With DFT-PBEsol, we obtain for AlIn2GaTe2Se2 (C2) a volume per atom of 26.9 Å^3/atom.

With DFT-PBE, we obtain for B2 LaHg an orientationally averaged unscreened plasma frequency of 4.506 eV and an orientationally averaged ρλ figure of merit of 11.03 10⁻¹⁶ Ω m².

With DFT-PBE, we obtain for the (10-10) surface of RhCo (R-3m) (3.8 Å film) a surface energy of 2.24 J/m^2.

Calculations on V_Ga[0] (site 4 of 5) in triclinic InGa5N6 (P1, #1) (24-atom supercell, elemental reference states) with TPSS (remark: doubtful: it includes the strain energy of another functional's geometry) yield a formation energy of 6.88 eV.

Calculations on the trigonal InGaP2 (11-20) surface (P3m1, #156) (6.0-Å-thick slab) with PBEsol+D3 yield a calculated energy gap of 1.10 eV. Experimentally, bulk InGaP2 (phase not stated) has a band gap of 1.86 eV (lattice-matched to GaAs; varies with ordering).

Calculations on WNi4 (I4/m) with DFT-PBEsol yield an average DOS within approximately ±0.2 eV of the Fermi level of 0.946 states/eV per atom.

Calculations on V_Sr[0] in cubic Ba3Sr (Fm-3m, #225) (Ba-rich limit, 32-atom supercell) with PET-OMat-S (machine-learned potential) yield a formation energy of 0.84 eV.

With DFT-r2SCAN, we obtain for SnGe3 (R3m) an average DOS within approximately ±0.4 eV of the Fermi level of 0.059 states/eV per atom.

With PBE0@PBE, we obtain for MgCd4HgSe6 (Cm) a calculated energy gap of 2.02 eV.

Calculations on monoclinic WMoSi4 (C2/m, #12) with DFT-PBEsol yield an a of 8.457 Å, a length of lattice vector b of 3.201 Å, a unit-cell edge length c of 6.401 Å, a ρ of 8.121 g/cm3, an average nearest-neighbor distance ⟨d_NN⟩ of 2.594 Å and a conventional unit-cell parameter β of 112.2 degrees.

With SevenNet-l3i5 (machine-learned potential), we obtain for orthorhombic HfZrTiN3 (Imm2, #44) a volume per atom of 11.3 Å^3/atom.

Calculations on H_i[0] in tetragonal WMo3 (P4/mmm, #123) (32-atom supercell) with DFT-PBEsol yield a max. displacement of host atoms of 0.087 Å.

Calculations on Ti_Cr in monoclinic CuCrO2 (C2/m, #12) (substitution level 1/8) with DFT-PBEsol yield a total magnetic moment per cell of 2.054 μB and a maximum spin magnetic moment on a single atom of 2.666 μB.

With DFT-PBEsol, we obtain for B2 FeRh an average DOS within approximately ±0.4 eV of the Fermi level of 1.100 states/eV per atom, a spin polarization ratio near the Fermi energy of -61.89 % and a maximum spin magnetic moment on a single atom of 3.120 μB. In the lab, it shows an ordered moment of 3 μB (CsCl structure, for Fe, neutron scattering).

Calculations on the (11-20) surface of GaAlAs2 (P3m1) (10.0 Å film) with PBE+D4 yield an E_vac − E_VBM of 5.26 eV.

Calculations on the monoclinic Ni2GeSi (100) surface (P21, #4) (14.0-Å-thick slab) with revPBE yield an E_vac − E_F of 4.34 eV.

With revPBE+D3(BJ), we obtain for Ga_Sn in cubic SnSi3C4 (P-43m, #215) (substitution level 1/8) a maximum spin magnetic moment on a single atom of 0.041 μB.

Calculations on the tetragonal CaZnF4 (001) surface (I41/a, #88) (8.2-Å-thick slab) with PET-MAD-S 1.6 (machine-learned potential) yield a surface energy of 0.62 J/m^2.

Calculations on a sheet of Ge2SSe3 with DFT-PBEsol yield an a of 3.514 Å, a length of lattice vector b of 6.116 Å, an average nearest-neighbor distance ⟨d_NN⟩ of 2.485 Å, an out-of-plane distance between the outermost atoms of 3.052 Å and an average distance from Ge to its 6 nearest neighbors of 2.516 Å.

Calculations on a (10-11) film of ThCu2 (about 10 Å thick, with Zn for the outermost Cu) with DFT-PBEsol yield an E_vac − E_F of 3.37 eV.

Calculations on a sheet of GaSbTe3 (R3m) (1 layer) with PBE+D3(BJ) (remark: doubtful) yield an average DOS within approximately ±0.2 eV of the Fermi level of 0.269 states/eV per atom.

Calculations on the orthorhombic Si3CGe2 (100) surface (Imm2, #44) (3.6-Å-thick slab) with DFT-PBE (remark: doubtful: it includes the strain energy of another functional's geometry) yield a surface energy of 0.76 J/m^2.

Calculations on a sheet of rhombohedral InGaSe2 (R3m, #160) (4-layer) with HSE06@PBE yield a calculated energy gap of 1.20 eV.

Calculations on a sheet of trigonal SnSSe (P3m1, #156) (2-layer) with BLYP+D3 yield an E_vac − E_VBM of 6.17 eV.

Calculations on the face-centered tetragonal In (001) surface (4.5-Å-thick slab) with DFT-PBEsol yield an average nearest-neighbor distance ⟨d_NN⟩ of 3.304 Å and a vertical distance between the film's topmost and bottommost nuclei of 2.292 Å.

Calculations on Hf4CN3 (Pm-3m) with DFT-PBE (remark: doubtful: it includes the strain energy of another functional's geometry) yield a mixing energy relative to HfN and HfC in the Fm-3m structure of -41.58 meV atom⁻¹.

Calculations on the rhombohedral Ti2CN (11-20) surface (R-3m, #166) (8.9-Å-thick slab) with DFT-PBEsol (remark: doubtful: it includes the strain energy of another functional's geometry) yield a surface energy of 3.69 J/m^2.

Calculations on Nb substituting for W in WMoS2Te2 (P3m1) (1 in 4) with MACE-MPA-0 (machine-learned potential) (remark: doubtful: it includes the strain energy of another functional's geometry) yield a ΔE_sub of -0.76 eV.

Calculations on the (100) surface of InAlO3 (C2/m) (12.6 Å film) with DFT-PBEsol yield an E_vac − E_VBM of 6.73 eV.

With DFT (LDA), we obtain for In_Sn in cubic Sn3PbSe4 (Pm-3m, #221) (substitution level 1/12) (remark: doubtful) a total magnetic moment per cell of 0.001 μB and a maximum spin magnetic moment on a single atom of 0.000 μB.

With DFT (LDA), we obtain for the epsilon-TiH2 (101) surface (5.1-Å-thick slab) an average DOS within approximately ±0.2 eV of the Fermi level of 0.738 states/eV per atom.

With PBE0@PBE, we obtain for monoclinic ZrSi2N4 (P21/m, #11) a calculated energy gap of 3.99 eV.